[Boltzmann equation in r2SCAN, with Mg's mass set to 118] Mg2InSbN4 (Pmn21), temperature: 300, mass of: Mg, mass: 118.0: wave-like tunneling fraction of the lattice thermal conductivity at 300 K from the Boltzmann transport equation in r2SCAN with the mass of one element altered = 0.34 %, four-phonon scattering fraction for heat-carrying modes at 300 K from the Boltzmann transport equation with r2SCAN and an altered atomic mass for one element = 4.0 %, mean free path Λ_50 at which the normalized cumulative κ_lat reaches 0.5 (r²SCAN BTE, one element's mass modified, T = 300 K) = 237.4 nm, lattice thermal conductivity along the a axis at 300 K from the Boltzmann transport equation in r2SCAN with the atomic mass of one element changed = 48.09 W m⁻¹ K⁻¹, b-axis lattice thermal conductivity at 300 K (BTE, r2SCAN) with the atomic mass of one element changed = 41.44 W m⁻¹ K⁻¹, c-axis lattice thermal conductivity at 300 K from the Boltzmann transport equation in r2SCAN with the atomic mass of one element altered = 50.62 W m⁻¹ K⁻¹
[r2SCAN+U, with HSE06's ε∞] Li₄CoF₇ (P1, no. 1): highest longitudinal piezoelectric g constant = 335.0 mV m/N, largest squared coupling factor of the longitudinal thickness mode = 15.0 %, highest piezoelectric coupling k² for thickness-shear vibration = 18.3 %, largest ratio of the squared effective piezoelectric coefficient e31,f to the absolute permittivity = 6.5 GPa
[r2SCAN+rVV10] In₃Se₂S₂(10-1) slab (C2/m, no. 12): surface formation energy = 0.42 J m-2
[r2SCAN meta-GGA] Y₄GeTe₃ (Pm-3m, no. 221): formation enthalpy = -1.45 eV/atom
[derived from AMSET without the carriers' screening of phonons (r2SCAN's bands fitted to HSE06's, with spin-orbit coupling), and from the phonons' Boltzmann equation (r2SCAN)] AgGaO2 (Pna21): maximum p-type thermoelectric figure of merit at 600 K (κ_L scaled from 300 K) = 0.15
[Boltzmann equation in r2SCAN, with Nb's mass set to 183.8] double perovskite Ba₂ScNbO₆, temperature: 300, mass of: Nb, mass: 183.8: wave-like tunneling fraction of the lattice thermal conductivity at 300 K from the Boltzmann transport equation in r2SCAN with the mass of one element altered = 6.15 %, four-phonon scattering fraction for heat-carrying modes at 300 K from the Boltzmann transport equation with r2SCAN and an altered atomic mass for one element = 8.5 %, mean free path Λ_50 at which the normalized cumulative κ_lat reaches 0.5 (r²SCAN BTE, one element's mass modified, T = 300 K) = 18.1 nm, lattice thermal conductivity along the a axis at 300 K from the Boltzmann transport equation in r2SCAN with the atomic mass of one element changed = 6.80 W m⁻¹ K⁻¹, b-axis lattice thermal conductivity at 300 K (BTE, r2SCAN) with the atomic mass of one element changed = 6.80 W m⁻¹ K⁻¹, c-axis lattice thermal conductivity at 300 K from the Boltzmann transport equation in r2SCAN with the atomic mass of one element altered = 6.80 W m⁻¹ K⁻¹
[r2SCAN meta-GGA] CdSnAsP(11-2) slab (Cc, no. 9): surface formation energy = 0.66 J m-2
[anisotropic Eliashberg theory in r2SCAN] Cu₅Si (P-62m, no. 189): anisotropic Eliashberg T_c (r2SCAN, with any spin-orbit correction) = 0.0 K
[r2SCAN meta-GGA] GdBiTe₃ (R3m, no. 160): bulk modulus B_0 = 22 GPa
[r2SCAN meta-GGA] Fe7Ni5 (P4/mmm): mass per unit volume = 8.37 g cm⁻³, energy above the convex hull of competing phases = 25 meV per atom, energy of cohesion = 4.73 eV/atom, total density of states (TDOS) at E_F = 0.70 per eV per atom
[r2SCAN meta-GGA] TiMn (Pm-3m, no. 221): shear modulus G = 55 GPa, Young's modulus = 136 GPa
[r2SCAN meta-GGA] Aurivillius-phase BaBi₂Ta₂O₉(105) slab (I4/mmm, no. 139) (remark: may be polar): surface formation energy = 1.27 J m-2
[r2SCAN+rVV10] Cd4TeSe3 (I-42m): magnetization M = 0.00 μB/atom
[phonons at Γ and the response to a field (r2SCAN+rVV10)] wurtzite-derived orthorhombic ZnSnN₂ (Pna2₁, no. 33): ε_s (AMSET input) = 12.4, effective polar optical phonon energy = 74 meV
[r2SCAN, at 300 K with vibrations] 3C-SiC (F-43m): r2SCAN volume at 300 K including vibrational effects = 10.43 Å³ per atom [expt.: volume = 10.35 Å³/atom (diffraction)]
[r2SCAN meta-GGA] In₃Se₄ (R-3m, no. 166): root-mean-square Fermi speed ⟨v_F²⟩^(1/2) = 8.74 10⁵ m/s, intraband plasma frequency for a-axis polarisation = 3.97 eV, Drude plasma frequency for E ∥ b = 3.97 eV, intraband plasma frequency for c-axis polarisation = 1.03 eV
[HSE06 hybrid DFT] V₂O₅ (Pmmn, no. 59) (remark: without LO-TO splitting): highest optical phonon frequency at Γ = 1138 cm⁻¹ [expt.: highest zone-centre phonon = 996 cm⁻¹ (layered V2O5 (PDF 41-1426), powder, operando Raman spectroscopy)]
[HSE06+D3] Na₂PdO₂ (Cmc2₁, no. 36): calculated energy gap = 3.53 eV
[r2SCAN+rVV10] Hg3CdTe4 (P-43m): −ε_1/ε_2 at 300 nm = 0.00
[r2SCAN+rVV10] Sr₃Hf₂O₇(010) slab (Ccce, no. 68): surface formation energy = 0.94 J m-2
[r2SCAN meta-GGA] Sc₄NiRh(111) slab (I422, no. 97): WF = 3.33 eV
[r2SCAN+rVV10] HgCd₂Te₃ (Cc, no. 9): calculated energy gap = 0.61 eV
[r2SCAN meta-GGA] Cu₂MnSe₄ (Imma, no. 74): formation enthalpy = -0.36 eV/atom
[derived from Berry phases for the Born charges (r2SCAN+U)] Mg₂MnTiO₅ (Ima2, no. 46): largest principal value of Z*(Ti) = 5.89 e
[r2SCAN with the coupling to phonons] ScGe₂ (Cmcm, no. 63): electronic heat capacity coefficient γ_el (r2SCAN functional) = 3.90 mJ/(mol K²)
[HSE06 hybrid DFT] tetragonal AgInSe₂: formation enthalpy = -0.55 eV/atom [expt.: formation enthalpy = -241.8 kJ/mol]
[r2SCAN+D4] ZrGeTe₄ (Cmc2₁, no. 36): mass per unit volume = 6.14 g cm⁻³, energy above the convex hull of competing phases = -28 meV per atom
[r2SCAN meta-GGA] V₂Si₂O₇ (Fd-3m, no. 227) (remark: the magnetic order is undecided): magnetization M = 0.36 μB/atom
[r2SCAN meta-GGA] Sb₄PTe₇ (P-3m1, no. 164): ratio of the second-largest to the largest principal plasma energy = 1, integrated solar absorptance A_sol of an optically flat surface = 23 %, daylight transmittance at a film thickness of 10 nm = 10 %, −ε_1/ε_2 at 633 nm = 0.80, optical reflectance for 633 nm light = 79 %, reflectance difference between polarizations at 633 nm = 2 points
[r2SCAN meta-GGA] Zr₄Co₂In₄Sn (P2/m, no. 10): formation enthalpy = -0.41 eV/atom
[r2SCAN meta-GGA] Sc4TaN5 (I4/m), (310) surface: WF = 2.12 eV
[r2SCAN+rVV10] Zr₃WN₆ (Cmc2₁, no. 36): maximum acousto-optical figure of merit n⁶p²/(ρv³) for longitudinal sound waves = 5.99 10⁻¹⁵ s³/kg, maximum Brillouin figure of merit n⁷p²/(ρv) = 776 10⁻⁹ m² s/kg, mean refractive index change per unit pressure = 3.71 10⁻³ per GPa, highest photoelastic stress coefficient = 6.83 per TPa